Simulation summary

SnSi5Ge6 [P3m1] by PBEsol -> atomic volume 22 Å³ per atom
BaCuTeF [P4/nmm] by PBEsol -> mass per unit volume 6.546 g/cm^3, average distance from each atom to its closest neighbor 2.636 Å, unit cell dimension a 4.362 Å, c-axis length 9.264 Å, average nearest-neighbor distance at the 4-coordinate Te site 2.644 Å [observed: a = 4.43, c = 9.371 Å (cell quoted from ICSD entry 245624)]
MoSTe [R3m], -1.5% equibiaxial strain in (0001) by PET-OMAD-S+D3(BJ) (machine-learned potential) (remark: without LO-TO splitting) -> ω_max(Γ) 421 cm-1
ScGaN2 [R-3m] by SevenNet-l3i5 (machine-learned potential) -> ΔEf -1.0 eV/atom
TaNbGa6 [P4/mmm], -1.5% equibiaxial strain in (001) by PBEsol -> density of electronic states g(E) within roughly 0.2 eV on either side of the Fermi level 0.155 states/eV per atom, energy difference ΔE with respect to the unstrained lattice 8.291 meV atom⁻¹, mean biaxial stress (tension positive) -5.741 GPa
GaN (gallium nitride), +3% equibiaxial strain in (0001) by LDA -> harmonic average of the effective mass of holes over crystal directions 0.361 m0, energy difference ΔE with respect to the unstrained lattice 25.72 meV atom⁻¹, mean biaxial stress (tension positive) 11.67 GPa [observed: unstrained GaN (hexagonal, P63mc): hole mass 0.8 m_e (300 K)]
HfMoPt8 [P-1] by PET-MAD-S 1.6 (machine-learned potential) -> lowest zone-center optical phonon frequency (negative if imaginary) 66.26 cm-1
NbRu2 [Fd-3m] by PET-MAD-S 1.6 (machine-learned potential) -> bulk modulus K 249 GPa
Ag2SeS [R-3m] by r2SCAN -> density of electronic states g(E) within roughly 0.2 eV on either side of the Fermi level 0.495 states/eV per atom, mean magnitude of the group velocity on the Fermi surface 7.189 10⁵ m/s
tetragonal hafnium oxide, +1.5% strain applied along the [100] axis by PBE (remark: without LO-TO splitting) -> ω_max(Γ) 646 cm-1 [observed: unstrained HfO2 (monoclinic, P21/c): highest zone-centre phonon 774 cm⁻¹ (highest Raman-active mode, Raman spectroscopy)]
NbWC [P3m1], -0.5% uniaxial strain along [11-20] by PBE -> calculated bandgap 0.0 eV
Pt4GeSi3 [Pm] by LAK -> calculated bandgap 0.0 eV
Pt3IrSi4 [Pm], +3% biaxial strain in the (001) plane by r2SCAN -> density of electronic states g(E) within roughly 0.2 eV on either side of the Fermi level 0.234 states/eV per atom
Hf3Mo2CrN6 [P3m1], +2% uniaxial strain along [11-20] by SevenNet-l3i5 (machine-learned potential) (remark: not the ground state) -> energy difference ΔE with respect to the unstrained lattice 3.305 meV atom⁻¹, applied uniaxial stress (σ > 0 for tension) 4.837 GPa
ScTe (scandium monotelluride) [P63/mmc], +1% strain applied along the [0001] axis by r2SCAN -> atomic volume 26 Å³ per atom [observed: unstrained ScTe (P63/mmc): volume 24.71 Å³/atom (293 K, diffraction)]
CdZnS2 [P3m1], -0.5% equibiaxial strain in (0001) by PBEsol -> harmonic average of the effective mass of holes over crystal directions 0.409 m0, energy difference ΔE with respect to the unstrained lattice 0.516 meV atom⁻¹, mean biaxial stress (tension positive) -0.578 GPa
GeMn2O4 [Fd-3m] by r2SCAN (remark: not the ground state) -> magnetic moment 1.4 Bohr magnetons per atom
ScPbPBr2 [P-6m2] by rVV10 -> ΔEf -0.8 eV/atom
cerussite (PbCO3) [Pnma], -1% biaxial strain in the (001) plane by r2SCAN+rVV10 -> atomic volume 13 Å³ per atom [observed: unstrained PbCO3 (Pnma): volume 13.54 Å³/atom (diffraction)]
NiCu4 [R-3m] by MACE-MPA-0 (machine-learned potential) -> elastic stiffness coefficient c44 45.84 GPa, polycrystalline Poisson's ratio ν (Hill average) 0.329, isotropic aggregate VP 4.943 km/s, polycrystalline transverse sound velocity 2.495 km/s, θD^el 366.2 K
CaAl2HfO6 [R32], at 5 GPa by r2SCAN -> volumetric strain -2.331 %
NiFe [C2/m], -1.6% strain applied along the [001] axis by PBE -> maximum distance from Ni to its first-shell neighbors 2.588 Å, mean lateral strain ε_lat 0.489 %
InAs [Fm-3m], on the lattice of InSb by PBE -> density of electronic states g(E) within roughly 0.2 eV on either side of the Fermi level 0.747 states/eV per atom, mean magnitude of the group velocity on the Fermi surface 7.271 10⁵ m/s
SnSiGe2 [I-42d], -3% equibiaxial strain in (001), other strain components zero by PBEsol -> lowest zone-center optical phonon frequency (negative if imaginary) 52.47 cm-1
GeSiO4 [P21] by PET-OMat-S (machine-learned potential) -> atomic volume 15 Å³ per atom
Cu2Al2S3Se [C2] by vdW-DF-C09 -> atomic volume 19 Å³ per atom
Ge2Sb2Se5 [Cm], +1.6% equibiaxial strain in (010) by PBEsol -> atomic volume 26 Å³ per atom
Mo2RhPt [Pmm2], -1.6% equibiaxial strain in (100) by r2SCAN -> density of electronic states g(E) within roughly 0.2 eV on either side of the Fermi level 0.777 states/eV per atom
hcp lanthanum by LDA -> atomic volume 33 Å³ per atom [observed: La (Fm-3m): volume 37.13 Å³/atom (diffraction)]
ScAlO3 (scandium aluminate) [R3c] by GW (G0W0 from PBE) -> calculated direct gap Eg,dir 7.366 eV
VGe3 [Pm-3n] by PW91 -> atomic volume 17 Å³ per atom
kesterite CZTSe, -1.5% strain applied along the [001] axis by PBE -> energy difference ΔE with respect to the unstrained lattice 0.753 meV atom⁻¹, applied uniaxial stress (σ > 0 for tension) -0.622 GPa